DFT results

Task: estimate the DFT-r2SCAN result for FeVO4 (space group Cmcm) (in the FePO4 lattice).
Answer: magnetic moment per atom 0.83 μB/atom

Task: estimate the PW91 result for Y4Pd4AlBi (space group P4/m) (+3% [100] uniaxial strain, lateral dimensions fixed) (remark: doubtful).
Answer: elastic strain energy 7.794 meV/atom

Q: What does DFT-PBEsol give for Ga7Te10 (space group R32) (uniaxial strain ∥ [1-100]: +1.2%)?
A: The elastic strain energy is 0.351 meV/atom and the uniaxial stress (tension positive) is 0.384 GPa.

Q: What does DFT-PBEsol give for ordered Na0.5Li2.5Bi (space group P3m1) (in the NaLi5Sb2 lattice)?
A: The B_0 is 31 GPa.

Task: estimate the DFT-PBEsol result for In (space group Im-3m).
Answer: average DOS within approximately ±0.4 eV of the Fermi level 0.455 states/eV per atom

Q: What does GFN1-xTB (tight binding) give for zinc-blende CuCl (space group F-43m) (-1.5% biaxial strain in the (110) plane)?
A: The elastic strain energy is 2.028 meV/atom and the avg. in-plane stress (+ = tension) is -1.043 GPa.

Task: estimate the DFT-PBEsol result for BaSrHfTiO6 (space group P4/nmm) ((001) biaxial strain, ε = -2.25%) (remark: doubtful).
Answer: harmonic average of the effective mass of holes over crystal directions 1.293 m0

Q: What does DFT-PBE give for MgGePBi (space group R3m) (uniaxial strain ∥ [1-100]: +1.6%)?
A: The cell parameter a is 3.654 angstrom, the calculated density is 5.247 g/cc, the ⟨d_NN⟩ is 2.610 angstrom, the shortest Mg–neighbor distance in the first coordination shell is 2.528 angstrom and the d_max from Mg to its first coordination shell is 2.528 angstrom.

As measured, CdTe (F-43m) has a static permittivity of 10.31 (0 K, low-frequency capacitance).
Task: estimate the DFT-PBEsol result for zinc-blende CdTe (space group F-43m) (remark: doubtful).
Answer: static relative permittivity 12.4

Task: estimate the DFT-PBEsol result for ordered Ta0.5Nb0.5Ru (space group P4mm) ((110) biaxial strain, ε = +4.5%).
Answer: average DOS within approximately ±0.4 eV of the Fermi level 0.886 states/eV per atom, elastic strain energy 53.15 meV/atom and avg. in-plane stress (+ = tension) 10.47 GPa

Measurements on WS2 (P63/mmc) find a band gap of 1.35 eV (2H).
Task: estimate the GW (G0W0@PBE) result for 2H-WS2 (space group P63/mmc).
Answer: calculated band gap 1.47 eV

Experimentally, unstrained Se (P3221) has a smallest direct gap of 1.95 eV (at an unstated temperature).
Task: estimate the DFT (LDA) result for t-Se (uniaxial strain ∥ [11-20]: -0.8%).
Answer: calculated min. direct gap 0.342 eV

Q: What does DFT (LDA) give for Ge3Si (space group P-3m1)?
A: The atomic volume is 21.6 Å^3/atom.

Task: estimate the DFT-PBE result for SnPbSeTe (space group Pmn21) (remark: doubtful: the k-points may have missed a band edge, or a crossing of bands).
Answer: calculated band gap 0.58 eV

Q: What does DFT-PBE give for B-Nb2O5 (uniaxial strain ∥ [010]: +1%)?
A: The d_max from Nb to its first coordination shell is 2.245 angstrom and the mean strain normal to the load axis is -0.276 %.

Task: estimate the HSE06@PBE result for a 2D sheet of GeSe (in the GeS lattice).
Answer: calculated min. direct gap 1.058 eV